Calculated properties

When tetragonal AgAl3As2Te2 (P-4m2) (-1.6% biaxial strain in the (100) plane) is calculated with r2SCAN+D3(BJ) (remark: doubtful), the mean high-frequency relative permittivity is 8.011 and the isotropically averaged refractive index n(λ → ∞) is 2.830.

We ran PET-OMat-S (machine-learned potential) on monoclinic Cu2GeS3 (Cc) (+0.5% biaxial strain in the (010) plane) and found that its mean atomic volume is 18.9 Å^3/atom.

When trigonal MoSi5C6 (P3m1) is calculated with vdW-DF3-opt1, the mean density of states in a window of roughly ±0.4 eV centred on E_F is 0.188 states/eV per atom.

When trigonal Ti5NbC3N3 (P3m1) is calculated with DFT (PBEsol), the formation energy is -1.37 eV per atom.

When cubic Re (rhenium) (Pm-3n) is calculated with HSE06 hybrid DFT, the mean atomic volume is 14.7 Å^3/atom. In experiments on Re (P63/mmc), the volume is 14.71 Å³/atom (diffraction).

When monoclinic BaSr3Mg2As4 (Cm) (on the lattice of BaSr3Mg2P4) is calculated with DFT (PBEsol) (remark: without LO-TO splitting), the ω_max(Γ) is 299 cm⁻¹.

We ran DFT (PBEsol) on tetragonal Cs4KCuO2Te (P4/mmm) (remark: without LO-TO splitting) and found that its ω_max(Γ) is 605 cm⁻¹.

We ran SevenNet-0 (machine-learned potential) on orthorhombic NbTiN2 (Pmc21) and found that its compression modulus is 319 GPa.